Within DFT-r2SCAN, SrAl<sub>2</sub>O(BO<sub>3</sub>)<sub>2</sub> (R-3c) is found to have a formation enthalpy of -3.06 eV atom⁻¹. Within r2SCAN+rVV10, B<sub>4</sub>O<sub>5</sub>S (P1) is found to have a formation enthalpy of -2.19 eV atom⁻¹. Within DFT-PBEsol, Ba<sub>5</sub>Pd<sub>4</sub>As<sub>4</sub> (I-4m2) is found to have a formation enthalpy of -0.93 eV atom⁻¹. Within DFT-r2SCAN, DyNiOsSi<sub>2</sub> (P4/nmm) is found to have a formation enthalpy of -0.81 eV atom⁻¹. tetragonal Mo<sub>5</sub>Si<sub>3</sub> (I4/mcm) was studied in DFT-PBE, where its formation enthalpy equals -0.40 eV atom⁻¹. Measurements on Mo5Si3 (I4/mcm) find a formation enthalpy of -310.2 kJ/mol, or -0.4019 eV/atom (tetragonal). Ba<sub>2</sub>TeF<sub>2</sub> (P-3m1) was studied in r2SCAN+rVV10, where its formation enthalpy equals -3.30 eV atom⁻¹. CeRh<sub>6</sub>Si<sub>4</sub> (P-6m2) was studied in DFT-r2SCAN, where its formation enthalpy equals -1.03 eV atom⁻¹. Na4Ru(NO2)6·H2O (C2/c) was studied in DFT-r2SCAN, where its formation enthalpy equals -0.87 eV atom⁻¹. Within r2SCAN+rVV10, NaPbI<sub>3</sub> (P3m1) is found to have a formation enthalpy of -0.94 eV atom⁻¹. Hf<sub>4</sub>CS (R3m) was studied in DFT-r2SCAN, where its formation enthalpy equals -0.96 eV atom⁻¹. Within r2SCAN+D4, Mo2O5Cl2 (C2) is found to have a formation enthalpy of -1.81 eV atom⁻¹. Within DFT-r2SCAN, CuHgNb<sub>2</sub>S<sub>4</sub> (R3m) is found to have a formation enthalpy of -0.95 eV atom⁻¹. Within DFT-r2SCAN, Sm<sub>3</sub>CF<sub>5</sub> (R3m) is found to have a formation enthalpy of -3.37 eV atom⁻¹. Within DFT-r2SCAN, Rh3In3Sn4 (Im-3m) is found to have a formation enthalpy of -0.45 eV atom⁻¹. Within r2SCAN+rVV10, Tl2Zn3Se2S2 (P-4m2) is found to have a formation enthalpy of -0.72 eV atom⁻¹. ErAl<sub>2</sub> (P6/mmm) was studied in DFT-r2SCAN, where its formation enthalpy equals -0.54 eV atom⁻¹. EuFe2P2 (I4/mmm) was studied in DFT-r2SCAN, where its formation enthalpy equals -0.82 eV atom⁻¹. Within DFT-r2SCAN, ScOs<sub>2</sub>SiC (Cmcm) is found to have a formation enthalpy of -0.47 eV atom⁻¹. K<sub>2</sub>HfI<sub>6</sub> (R-3) was studied in rev-vdW-DF2, where its formation enthalpy equals -1.18 eV atom⁻¹. Ca<sub>2</sub>ScNbSb<sub>2</sub> (P-4m2) was studied in r2SCAN+rVV10, where its formation enthalpy equals -0.80 eV atom⁻¹. Y2O2BrCl (P4mm) was studied in DFT-r2SCAN, where its formation enthalpy equals -3.32 eV atom⁻¹. Within DFT-r2SCAN, Ba<sub>5</sub>Al<sub>4</sub>HfO<sub>13</sub> (P6<sub>3</sub>/mmc) is found to have a formation enthalpy of -3.27 eV atom⁻¹. Within DFT-r2SCAN, B2 YMg (Pm-3m) is found to have a formation enthalpy of -0.11 eV atom⁻¹. Experimentally, YMg (Pm-3m) has a formation enthalpy of -25.2 kJ/mol, or -0.1306 eV/atom (powder). Th<sub>3</sub>In (Pm-3m) was studied in DFT-PBE, where its formation enthalpy equals -0.17 eV atom⁻¹. Within DFT-PBE, L12 Ni<sub>3</sub>Al (treated as non-magnetic) is found to have a formation enthalpy of -0.43 eV atom⁻¹. When Ni3Al (Pm-3m) is measured, the formation enthalpy is -160 kJ/mol, or -0.42 eV per atom (give or take 0.017, at room temperature, by solution calorimetry). Within DFT-r2SCAN, Y2O2S (P63/mmc) is found to have a formation enthalpy of -3.50 eV atom⁻¹. Within r2SCAN+rVV10, Cs3ScBr6 (C2/c) is found to have a formation enthalpy of -2.07 eV atom⁻¹. Within r2SCAN+rVV10, Ca<sub>3</sub>AsCl<sub>3</sub> (Pm-3m) is found to have a formation enthalpy of -2.36 eV atom⁻¹. Within DFT-PBE, Gd<sub>3</sub>Sc<sub>3</sub>IrPd<sub>2</sub> (P-62m) is found to have a formation enthalpy of -0.67 eV atom⁻¹. ScGeSbO6 (P-31c) was studied in DFT-r2SCAN, where its formation enthalpy equals -2.29 eV atom⁻¹. Within DFT-PBE, Hf<sub>2</sub>Be<sub>2</sub>I (P-6m2) is found to have a formation enthalpy of -0.23 eV atom⁻¹. Within DFT-r2SCAN, Mg3NF3 (Pm-3m) is found to have a formation enthalpy of -2.80 eV atom⁻¹.